Formula  Symmetry  System  lab value  Method  Remark  Cell volume per atom [Å^3/atom]
β1-Cu3Al  -  under uniaxial strain of +0.75% in the [111] direction  -  BLYP  -  13.1
Hf3CN2  P-3m1, trigonal  -  -  DFT (PBEsol)  -  11.7
InGa2Al3As4Sb2  Cm, monoclinic  -  -  DFT (PBEsol)  -  25.6
Ga4SnBi2Se  I-42m  -  -  SevenNet-l3i5+D3(BJ) (machine-learned potential)  -  29.6
HfSn2Se6  R-3, rhombohedral  -  -  BEEF-vdW  -  29.5
Si5C  P3m1  -  -  r2SCAN meta-GGA  -  16.8
CaClI  C2/m, monoclinic  under 2 GPa pressure  -  rVV10  -  31.2
MnMgC2O6  R-3, rhombohedral  -  -  HISS  -  9.7
ordered CaSe0.5Te0.5  R3m, rhombohedral  -  -  DFT (PBEsol)  -  28.4
SnGe  P63mc  -1% uniaxial strain along [0001]  -  PET-OMAD-S (machine-learned potential)  -  28.4
TiCu2Al  P4/mmm, tetragonal  -  TiCu2Al (Fm-3m): volume = 13.66 Å³/atom (diffraction)  r2SCAN meta-GGA  -  13.7
zincblende carborundum  -  -  volume = 10.35 Å³/atom (diffraction)  HSE12s  -  10.2
VHgBr4  C2/m, monoclinic  -  -  DFT-LDA  not the ground state  26.1
MgPt3O8  R-3m, rhombohedral  -  -  rVV10  -  12.2
Pd7Ni  Fm-3m, cubic  -  -  EAM (force field)  -  14.4
Ni2AgCuIn2  P3m1, trigonal  (11-20) plane strained biaxially by -2%  -  r²SCAN+rVV10  -  14.5
Cs3AgTe  P63/m  -0.5% uniaxial strain along [0001]  -  DFT-LDA  -  43.4
calcium indium oxide (CaIn2O4)  Cmcm, orthorhombic  (100) plane strained biaxially by +1%  -  r²SCAN+D4  -  12.7
Y2ScRh3  P4/mmm, tetragonal  -  -  r²SCAN+SOC  -  18.8
KAlSeTe  I2_12_12_1, orthorhombic  under uniaxial strain of +3.6% in the [010] direction  -  MACE-MPA-0 (machine-learned potential)  -  33.5
MnPdNi2  P4/mmm, tetragonal  -  -  r²SCAN+rVV10  -  12.3
WNi3Cd2  P4/mmm, tetragonal  -  -  r2SCAN meta-GGA  -  14.1
4H-SnS2  P63mc  -  -  r²SCAN+D3(BJ)  -  23.0
GaAl3PSb3  R3m  -  -  HSE12s  -  27.0